Al1 As1 Si1 (Pnma, orthorhombic)
functional: HSE06+D3
E_f: -0.24 eV/atom

Al2 Ba3 N4 (Pnna, orthorhombic)
functional: r2SCAN
E_f: -1.12 eV/atom

Ca2 Co1 O6 Ta1 (C2/m, monoclinic), spin polarization neglected
functional: r2SCAN+U
E_f: -2.85 eV/atom

Br4 Rb2 Se1 (P4/mmm, tetragonal)
functional: r2SCAN+rVV10
E_f: -1.21 eV/atom

Se4 Ta1 (Cccm, orthorhombic)
functional: r2SCAN
E_f: -0.54 eV/atom

B1 F7 Rb1 Sb1 (P21, monoclinic)
functional: r2SCAN
E_f: -2.89 eV/atom

Li6 Ni1 Si3 Zn2 (I-4m2, tetragonal)
functional: r2SCAN
E_f: -0.32 eV/atom

Li1 Nd1 Sb2 (P4/nmm, tetragonal)
functional: r2SCAN+rVV10
E_f: -1.01 eV/atom

CaNiSi2 (Cmcm)
functional: r2SCAN
E_f: -0.61 eV/atom

cinnabar-type HgSe
functional: r2SCAN+rVV10
E_f: -0.25 eV/atom
experiment: HgSe (F-43m): formation enthalpy -46 kJ/mol (298 K, thermochemical tables)

Bi1 O4 Ta1 (C2/c, monoclinic)
functional: r2SCAN+rVV10
E_f: -2.44 eV/atom

ScCoSi3 (Cmmm)
functional: PBE
E_f: -0.61 eV/atom

NdRh2BeB (F222)
functional: r2SCAN
E_f: -0.69 eV/atom

Ba1 In4 Yb1 (P-6m2, hexagonal)
functional: PBE
E_f: -0.44 eV/atom

BiCdAsBr2 (P3m1)
functional: r2SCAN+D4
E_f: -0.60 eV/atom

Ba1 Br2 (Pbca, orthorhombic)
functional: r2SCAN+rVV10
E_f: -2.51 eV/atom
experiment: Ba1 Br2 (Pnma): formation enthalpy -757.3 kJ/mol (298 K)

FeOCl-type ScOCl
functional: HSE06
E_f: -3.16 eV/atom
experiment: formation enthalpy -957.3 kJ/mol (298 K)

MgHgCd (I4mm)
functional: PBEsol
E_f: -0.16 eV/atom

Na3 S4 Ta1 (I-42m, tetragonal)
functional: r2SCAN+rVV10
E_f: -1.28 eV/atom

Cl2 Cs1 I3 (Amm2, orthorhombic)
functional: r2SCAN+rVV10
E_f: -0.89 eV/atom

NiAl2O4 (Imma)
functional: r2SCAN+U
E_f: -2.73 eV/atom
experiment: NiAl2O4 (cubic, Fd-3m): formation enthalpy -1920.5 kJ/mol (298 K)

Na2HfO3 (C2/m)
functional: r2SCAN
E_f: -2.85 eV/atom

Hg2 O4 S1 (C2/c, monoclinic)
functional: r2SCAN+D4
E_f: -1.05 eV/atom
experiment: Hg2 O4 S1 (P2/c): formation enthalpy -741.99 kJ/mol (298 K)

Cs2LiRhF6 (P-3m1)
functional: r2SCAN+rVV10
E_f: -2.69 eV/atom